Computed values

GaNb$_{2}$C MAX phase by r2SCAN => magnetic moment 0.00 Bohr magnetons per atom
Li5NiO4 [C2/m] by r2SCAN => average volume per atom 8.0 A^3/atom
SrRb$_{4}$As$_{2}$ [Pnma] by r²SCAN+rVV10 => theoretical minimum direct band gap 0.30 eV
VB$_{3}$O$_{6}$ [C2/c] by r²SCAN+U => magnetic moment 0.00 Bohr magnetons per atom
BaLi$_{2}$SiTe$_{4}$ [I-42m] by PBE => magnetic moment 0.00 Bohr magnetons per atom
UCs$_{2}$O$_{4}$ [I4/mmm], non-spin-polarized by r²SCAN+rVV10 => theoretical bandgap 2.05 eV
Lu$_{2}$Pm$_{4}$O$_{9}$ [C2/m] by r2SCAN => E$_{f}$ -3.74 eV/atom
Bi$_{2}$CoGd$_{6}$ [P-62m] by r2SCAN => average volume per atom 28.6 A^3/atom
Al$_{3}$FeO$_{6}$ [Pna2$_{1}$] by r²SCAN+U => E$_{f}$ -2.94 eV/atom
MoSrF$_{6}$ [I4/m] by r2SCAN => mass density 2.97 g/cm^3, energy of cohesion 4.87 eV/atom
CuPt-type In$_{0.5}$Al$_{0.5}$P by r²SCANh => theoretical minimum direct band gap 2.63 eV, mass density 3.69 g/cm^3, decomposition energy ΔE$_{d}$ (compound minus competing phases) 30 meV/atom; vs observed: In0.5Al0.5P (zincblende random alloy, F-43m): smallest direct gap = 2.6 eV (film, low-temperature optical absorption)
Li2FeGaO4 [I-42m] by HSE06 => theoretical minimum direct band gap 4.25 eV, mass density 3.91 g/cm^3